DFT results

With DFT-LDA, we obtain for the V_Ni^× defect in tetragonal YNiB4 (I4/mmm) (24-atom supercell, referenced to the pure elements) (remark: doubtful: it includes the strain energy of another functional's geometry) a defect formation enthalpy ΔHf of 3.09 eV.
Calculations on orthorhombic ZrTe2 (Cmc2_1) with rVV10 yield an atomic volume of 31.9 Å^3/atom.
With DFT (PBEsol), we obtain for the (1 1 0) surface plane of tetragonal Sr2PdAg (P4/mmm) (7.9-Å-thick slab) a surface energy of 0.61 J/m^2.
With r²SCAN+D3(BJ)-ATM, we obtain for the (001) surface of ScAsSe (Pnma) (18.1 Å film) an ionization potential (IP) of 4.96 eV.
Calculations on the Nb_Ta defect (site 1 of 2) in triclinic BiTaO4 (P-1) (substitution level 1/4) with HSE06 hybrid DFT yield a computed maximum bandgap in the neighbourhood of the Fermi energy of 4.141 eV and a computed HOMO-LUMO gap of 4.141 eV. Measurements on undoped BiTaO4 (P-1) find a band gap of 3.06 eV (powder, UV-vis diffuse reflectance).
With r2SCAN meta-GGA, we obtain for trigonal Be3Zn3SeTe5 (P3m1) an a-axis length of 4.101 Å and a c of 20.32 Å.
With r²SCAN+rVV10, we obtain for a 2D sheet of monoclinic PdTa2Te6 (C2/m) (1-layer-thick film) a work function Φ of 4.84 eV.
With r2SCAN meta-GGA, we obtain for Zn3Al2Zr3N8 (Cm) an a-axis length of 11.37 Å, a cell length b of 6.853 Å and a c of 5.278 Å.
With MS-B86bl, we obtain for Ca substituting for Mg (site 2 of 2) in clinopyroxene MgGeO3 (C2/c) (1 in 8) a computed maximum bandgap in the neighbourhood of the Fermi energy of 3.205 eV and a computed HOMO-LUMO gap of 3.205 eV. As measured, undoped MgGeO3 (Pbca) has an optical gap of 5.68 eV (polycrystal, 295 K, diffuse reflectance).
With PET-MAD-S 1.6 (machine-learned potential), we obtain for half-Heusler TiRhSb a Hill-averaged shear modulus GH of 64.51 GPa, a Young's modulus (Voigt–Reuss–Hill average) of 168.3 GPa, an elastic stiffness constant C11 of 221.9 GPa, an elastic stiffness constant C12 of 104.0 GPa, an elastic stiffness constant C44 of 68.49 GPa and a Hill-averaged Poisson ratio of 0.304.
Calculations on the (110) surface of Sc5ZrAu4 (P4/mmm) (4.7 Å film) with r2SCAN meta-GGA yield a work function Φ of 3.55 eV.
Calculations on Mn substituting for Ta in Ta2O5 (Cmmm) (1 in 12) with r²SCANh yield a computed maximum bandgap in the neighbourhood of the Fermi energy of 1.521 eV, a computed HOMO-LUMO gap of 0.307 eV, a net spin magnetization integrated over the cell of 2 μ_B and a maximum site-projected spin moment of 2.731 μ_B. Experiment gives undoped Ta2O5 (phase not stated) a band gap of 3.9 eV.
With PET-OMat-S (machine-learned potential), we obtain for the Cu_i^× defect in orthorhombic CuSbSnS4 (Imma) (28-atom supercell, referenced to the pure elements) a defect formation enthalpy ΔHf of 0.36 eV.
Calculations on hexagonal ScPd2Ga (P6_3/mmc) with r2SCAN meta-GGA yield an atomic volume of 17.0 Å^3/atom. Measurements on ScPd2Ga (Fm-3m) find a volume of 15.97 Å³/atom (diffraction).
With DFT (PBEsol), we obtain for hexagonal ordered LaCuGe0.5Sn0.5 (P-6m2) (remark: doubtful) a density of states within about 0.2 eV of the Fermi energy of 0.405 states/eV per atom.
With HSE06 hybrid DFT, we obtain for Au4Ag2Sn3 (C2/m) an atomic volume of 20.3 Å^3/atom.